LaScAl₂O₆ (I4̄2m, no. 121), at 1.5 GPa by PBE+U => volume 10.3 Å³ per atom
AlScTa2O8 (P2) by PBEsol => volume 10.8 Å³ per atom
WTiO₄ (Cmmm, no. 65), +0.75% uniaxial strain along [001] by PBE => volume 11.0 Å³ per atom
Cd₂ZnTe₃ (P3m1, no. 156) by PBEsol => volume 32.2 Å³ per atom
Y₂Ru₃Ni (R3̄m, no. 166), +3% biaxial strain in the (11-20) plane by PET-OMAD-S (machine-learned potential) => volume 17.0 Å³ per atom
TaNbO₅ (C2/m, no. 12), at 2 GPa by PET-OMat-S (machine-learned potential) => volume 14.2 Å³ per atom
Ti₃Hf₂C₂N₃ (Imm2, no. 44) by PBE => volume 10.8 Å³ per atom
cinnabar (HgS) (P3₂21, no. 154) by PBE+D3(BJ) => volume 23.9 Å³ per atom [experiment: volume 23.55 Å³/atom (diffraction)]
Sn₆C₅Ge (P3m1, no. 156) by LDA => volume 16.8 Å³ per atom
ordered Ga₀.₂₅Al₀.₇₅P₀.₇₅As₀.₂₅ (R3m, no. 160), +2.4% uniaxial strain along [0001] by LDA => volume 20.9 Å³ per atom
HfZrO4 (P-4m2), +3% uniaxial strain along [001] by PBE => volume 11.7 Å³ per atom
ordered AlSe₀.₇₅S₀.₂₅ (P3m1, no. 156), +1.5% biaxial strain in the (0001) plane by PBE+D3(BJ) => volume 24.2 Å³ per atom
Pb₂Zr₂N₃F₃ (Pmmm, no. 47) by PET-MAD-S 1.6 (machine-learned potential) => volume 15.1 Å³ per atom
ordered CsO₃I₀.₅Br₀.₅ (Cm, no. 8), -3% biaxial strain in the (001) plane by PBEsol => volume 19.0 Å³ per atom
Ga₆N₅P (P3m1, no. 156) by PET-MAD-S 1.6 (machine-learned potential) => volume 12.6 Å³ per atom
Fe5Co4Ni (P4/mmm) by PBEsol => volume 11.0 Å³ per atom
LiRhSc₂ (Fm3̄m, no. 225) by PBEsol => volume 17.0 Å³ per atom
Ag₂MnFeF₇ (Imma, no. 74) by PBE+U => volume 14.7 Å³ per atom
ordered Sn₀.₂₅Si₀.₇₅ (P4̄m2, no. 115) by GFN1-xTB (tight binding) => volume 24.1 Å³ per atom
ordered CdS₀.₅Se₀.₅ (P3m1, no. 156) by PBE+D4 => volume 27.1 Å³ per atom
wurtzite InP (P6₃mc, no. 186) by MS2 => volume 25.7 Å³ per atom [experiment: InP (F-43m): volume 25.03 Å³/atom (diffraction)]
Ca₄SnBi (P4mm, no. 99) by r²SCAN => volume 33.4 Å³ per atom
MgS (P6₃mc, no. 186), +3% biaxial strain in the (0001) plane by PBEsol => volume 23.3 Å³ per atom [experiment: unstrained MgS (Fm-3m): volume 17.61 Å³/atom (diffraction)]
orthorhombic tridymite (SiO₂) (C222₁, no. 20) by PBE => volume 15.7 Å³ per atom [experiment: volume 15.08 Å³/atom (diffraction)]
Al₂Cu (P4/mmm, no. 123) by PBEsol => volume 15.9 Å³ per atom [experiment: Al2Cu (I4/mcm): volume 14.96 Å³/atom (diffraction)]
periclase (MgO) by CHGNet 0.3.0 (machine-learned potential) => volume 9.6 Å³ per atom [experiment: volume 9.34 Å³/atom (diffraction)]
KHgBr₃ (R3̄c, no. 167) by PBE => volume 34.0 Å³ per atom
AlBNP (P3m1, no. 156), at 5 GPa by PBE => volume 11.3 Å³ per atom
Mn₄GaP₈ (I4₁/a, no. 88) by PBE => volume 14.8 Å³ per atom
NbMoN₂ (P6̄m2, no. 187), at 7.5 GPa by PBEsol => volume 10.0 Å³ per atom
TiGeSi (Fdd2, no. 43), +1.6% biaxial strain in the (001) plane by PET-OMat-S (machine-learned potential) => volume 15.6 Å³ per atom
Ga₇Sb₄As₃ (R3m, no. 160) by PET-OMAD-S (machine-learned potential) => volume 26.0 Å³ per atom